We ran HSE on AgAu₃In₄Te₈ (space group P1) (remark: without spin-orbit coupling) and found that its calculated bandgap energy is 0.28 eV.

We ran HSE on HgBe₂₆Se₂₇ (space group F4̄3m) and found that its calculated bandgap energy is 3.37 eV.

We ran HSE on PtGe7Te16 (space group I-4) and found that its calculated bandgap energy is 0.00 eV.

We ran HSE on NaGeBO₄ (space group I4̄) and found that its calculated bandgap energy is 6.53 eV.

When AlSbO₄ (space group Cmmm) (start: r²SCAN) is calculated with GW (G0W0 from r2SCAN), the calculated bandgap energy is 4.70 eV.

When Ag₂HgSiSe₃S (space group P1) is calculated with DD-r2SCANH with spin-orbit coupling, the calculated bandgap energy is 1.83 eV.

We ran HSE on Sc₃MoO₆ (space group R3̄) and found that its calculated bandgap energy is 3.02 eV.

When Ag₂BeSnS₄ (space group I4̄) is calculated with r2SCAN+rVV10, the calculated bandgap energy is 1.39 eV.

When Ca₃Ga₄O₉ (space group Cmm2) is calculated with HSE, the calculated bandgap energy is 4.44 eV.

When Cd2BeO3 (space group Cmc21) is calculated with r2SCANh, the calculated bandgap energy is 1.97 eV.

We ran HSE on InTaF₆ (space group Fm3̄m) and found that its calculated bandgap energy is 4.69 eV.

We ran HSE on InAsS₃ (space group Cmc2₁) and found that its calculated bandgap energy is 1.52 eV.

We ran an optimally tuned hybrid with spin-orbit coupling on CuCdAlS₃ (space group Cm) and found that its calculated bandgap energy is 2.36 eV.

Measurements on BaCu2Se2 (Pnma) find a band gap of 1.63 eV (diffuse reflectance). We ran HSE06+D3 on BaCu2Se2 (space group Pnma) and found that its calculated bandgap energy is 1.70 eV.

When Rb₂AgTaS₄ (space group Fddd) is calculated with DD-RSH-CAM with spin-orbit coupling, the calculated bandgap energy is 4.71 eV.

When Sn₈Ge₁₅RuO₄₈ (space group P1) is calculated with HSE, the calculated bandgap energy is 1.85 eV.

When Ag₈Cd₃Zn₁₂Ga₈SnS₃₂ (space group P1) is calculated with r2SCANh, the calculated bandgap energy is 2.05 eV.

We ran HSE on SiS (space group Cmcm) and found that its calculated bandgap energy is 0.95 eV.

We ran HSE on Cs₂SiS₃ (space group C2/m) and found that its calculated bandgap energy is 4.05 eV.

When SrRh₆Si₄ (space group P6̄m2) is calculated with r²SCAN, the calculated bandgap energy is 0.00 eV.

When Mg₁₅BeGe₈Si₈N₃₂ (space group P1) is calculated with r2SCANh, the calculated bandgap energy is 4.01 eV.

We ran HSE on Ge3As2Se6 (space group R-3m) and found that its calculated bandgap energy is 0.53 eV.

When Ca3CrN4 (space group Pmn21) is calculated with HSE, the calculated bandgap energy is 2.87 eV.

We ran HSE on Ca7Sn16TcO32 (space group Cm) and found that its calculated bandgap energy is 2.44 eV.

We ran evGW0 on chalcopyrite MgSnP₂ and found that its calculated bandgap energy is 2.38 eV.

When Ca₂CdSbP (space group Cmc2₁) is calculated with HSE, the calculated bandgap energy is 1.03 eV.

We ran vdW-DF-cx on SrCu (space group P6₃/mmc) and found that its calculated bandgap energy is 0.00 eV.

In the lab, GaPO4 (P3121) shows a band gap of 7.1 eV. We ran HSE on α-GaPO₄ (space group P3₁21) and found that its calculated bandgap energy is 6.73 eV.

We ran r²SCAN on TaVO₄ (space group I4₁md) and found that its calculated bandgap energy is 0.47 eV.

We ran r²SCAN on La₂NiOsO₆ (space group P2₁/c) and found that its calculated bandgap energy is 0.37 eV.

We ran GW (G0W0 from r2SCAN) on Sr₁₆BiSc₁₅O₄₀ (space group Cm) (start: r²SCAN) and found that its calculated bandgap energy is 5.00 eV.

When NdBi (space group Fm-3m) is calculated with r2SCAN+rVV10 (remark: 4f levels left out), the calculated bandgap energy is 0.00 eV.